* zinc-blende BP in F-43m, +1.5% biaxial strain in the (001) plane: DFT (PBE) average electronic part of the relative permittivity 9.205, static refractive index n(0) averaged over directions 3.034, optical anisotropy Δn (n<sub>e</sub> − n<sub>o</sub>) -0.056; vs experimental value: unstrained BP (F-43m): electronic permittivity = 7.8 (300 K), refractive index = 3
* Zn4Se3O in P-43m: HSE06@PBE theoretical electronic band gap 1.31 eV
* ordered GaSb<sub>0.5</sub>P<sub>1.5</sub> in I-4m2: DFT (PBEsol) mass density 4.270 g cm⁻³, avg. NN distance r<sub>NN</sub> 2.417 Å, lattice parameter along the a axis 3.888 Å, unit cell dimension c 18.23 Å, mean Sb-site bond distance (CN = 4) 2.703 Å
* Al1 Cu1 Ni1 in Imm2: DFT (PBEsol) V/N 11.7 Å3/atom
* CrB-type nickel monoboride: DFT (r2SCAN) mean density of states in a window of roughly ±0.2 eV centred on E<sub>F</sub> 0.267 states/eV per atom, mean Fermi velocity ⟨v<sub>F</sub>⟩ 5.078 10⁵ m/s
* As1 Mo1 Si1 in P4/nmm: DFT (PBEsol) formation enthalpy -0.34 eV per atom
* Ag2 Au1 Sn1 in P-3m1: DFT (PBEsol) elastic-constant Debye temperature T<sub>D</sub> 175.4 K
* N3 V1 Zr2 in P-3m1: DFT (PBEsol) (remark: doubtful) single-crystal elastic constant C33 443.8 GPa, single-crystal elastic constant C44 200.9 GPa, direction-averaged ω<sub>p</sub> 5.794 eV, free-carrier plasma energy in the ab plane 5.685 eV, intraband plasma energy for polarisation parallel to the c axis 6.007 eV, ρ<sub>0λ</sub> averaged over transport directions 8.290 10⁻¹⁶ Ω m²
* In1 N3 Sc1 Y1 in P3m1: DFT (PBEsol) lowest q = 0 optical phonon frequency ν<sub>opt</sub> (minus sign if imaginary) 104.1 cm-1, average electronic part of the relative permittivity 9.360, static refractive index n(0) averaged over directions 3.059
* O3 Sr4 Te1 in Pm-3m: DFT (PBEsol) theoretical electronic band gap 2.08 eV
* C1 N1 Ti4 V2 in P-3m1, constrained to the Ti<sub>4</sub>Al<sub>2</sub>CN lattice: DFT (r2SCAN) avg. NN distance r<sub>NN</sub> 2.285 Å, mean V-site bond distance (CN = 12) 2.919 Å
* Heusler ZrPd<sub>2</sub>Al in Fm-3m: DFT (PBEsol) lattice parameter along the a axis 6.385 Å, mass density 8.447 g cm⁻³, avg. NN distance r<sub>NN</sub> 2.765 Å; vs experimental value: a = 6.394 Å (polycrystal, powder X-ray diffraction)
* antifluorite lithium telluride, external pressure of 3 GPa: DFT (PBEsol) Voigt–Reuss–Hill shear modulus 20.65 GPa, Hill Young's modulus E<sub>H</sub> 52.57 GPa, single-crystal elastic constant C11 60.06 GPa, single-crystal elastic constant C12 27.79 GPa, single-crystal elastic constant C44 24.36 GPa
* yuanjiangite (AuSn), (11-20) plane strained biaxially by +3%, remaining dimensions unchanged: DFT (PBEsol) mean density of states in a window of roughly ±0.2 eV centred on E<sub>F</sub> 0.337 states/eV per atom, mean Fermi velocity ⟨v<sub>F</sub>⟩ 11.17 10⁵ m/s, total energy per atom referenced to zero strain 23.07 meV atom⁻¹, ⟨σ<sub>∥</sub>⟩ (tension positive) 5.002 GPa
* Na4H3F in Pm-3m: PET-OMAD-S (machine-learned potential) V/N 13.4 Å3/atom
* copper, (001) plane strained biaxially by +1.5%: DFT (PBE) V/N 12.1 Å3/atom; vs experimental value: unstrained Cu (Fm-3m): volume = 11.81 Å³/atom (diffraction)
* cubic lutetium dihydride: DFT (PBE) mean density of states in a window of roughly ±0.2 eV centred on E<sub>F</sub> 0.193 states/eV per atom, mean Fermi velocity ⟨v<sub>F</sub>⟩ 7.219 10⁵ m/s
* niobium monoxide in Pm-3m, external pressure of 1.5 GPa: PET-OMAD-S (machine-learned potential) Voigt–Reuss–Hill shear modulus 119.3 GPa, Hill Young's modulus E<sub>H</sub> 307.6 GPa, single-crystal elastic constant C11 489.1 GPa, single-crystal elastic constant C12 120.5 GPa, single-crystal elastic constant C44 88.48 GPa, Poisson's ratio ν<sub>H</sub> in the Hill approximation 0.289
* CuAu-ordered Ga<sub>0.5</sub>Al<sub>0.5</sub>N, (001) plane strained biaxially by -1%: PET-MAD-S 1.6 (machine-learned potential) total energy per atom referenced to zero strain 2.002 meV atom⁻¹, ⟨σ<sub>∥</sub>⟩ (tension positive) -2.979 GPa
* ordered LiI<sub>0.125</sub>Cl<sub>0.875</sub> in Fm-3m: DFT (PBE) (remark: doubtful: it includes the strain energy of another functional's geometry) formation enthalpy -1.78 eV per atom
* Ir3 Nb1 in Pm-3m: DFT (PBEsol) V/N 14.6 Å3/atom; vs experimental value: volume = 14.72 Å³/atom (diffraction)
* Au2AgIn in P3m1: WC (remark: doubtful) mean density of states in a window of roughly ±0.2 eV centred on E<sub>F</sub> 0.243 states/eV per atom
* zinc germanium nitride in R-3m, (0001) plane strained biaxially by -3.6%: DFT (PBEsol) (remark: without LO-TO splitting) maximum zone-center phonon frequency (no LO-TO splitting) 676 cm-1; vs experimental value: unstrained ZnGeN2 (Pna21): highest zone-centre phonon = 785.9 cm⁻¹ (single crystal, polarized micro-Raman)
* Ag in Fm-3m, +1.5% biaxial strain in the (001) plane, other dimensions held: WC (remark: doubtful) mean density of states in a window of roughly ±0.2 eV centred on E<sub>F</sub> 0.270 states/eV per atom
* B2 TiRu, (110) plane strained biaxially by +3%: PET-OMat-S (machine-learned potential) total energy per atom referenced to zero strain 27.54 meV atom⁻¹, ⟨σ<sub>∥</sub>⟩ (tension positive) 9.491 GPa
* CsCl-type ruthenium aluminide, (001) plane strained biaxially by +1.6%: SevenNet-0 (machine-learned potential) (remark: without LO-TO splitting) maximum zone-center phonon frequency (no LO-TO splitting) 174 cm-1
* MoCoNiCu in I-4m2: PET-OMat-S (machine-learned potential) (remark: without LO-TO splitting) maximum zone-center phonon frequency (no LO-TO splitting) 259 cm-1
* Al1 As1 Ga2 P2 in I-4m2: DFT (PBEsol) static refractive index n(0) averaged over directions 3.268
* AuY in Pm-3m, on the lattice of MgY: AM05 (remark: without LO-TO splitting) maximum zone-center phonon frequency (no LO-TO splitting) 37 cm-1
* AgAl in P3m1: DFT (PBEsol) lattice parameter along the a axis 2.921 Å, unit cell dimension c 8.834 Å, mass density 6.859 g cm⁻³, avg. NN distance r<sub>NN</sub> 2.723 Å
* ordered Rb<sub>0.75</sub>K<sub>0.25</sub>F in Pm-3m: DFT (PBEsol) compression modulus 30 GPa
* copper indium telluride in I-42d: DFT (PBEsol) Voigt–Reuss–Hill shear modulus 20.72 GPa, Hill Young's modulus E<sub>H</sub> 54.75 GPa, single-crystal elastic constant C11 68.12 GPa, single-crystal elastic constant C12 42.52 GPa, single-crystal elastic constant C13 42.26 GPa, single-crystal elastic constant C33 68.21 GPa; vs experimental value: Young's modulus = 64 GPa (chalcopyrite, ultrasound)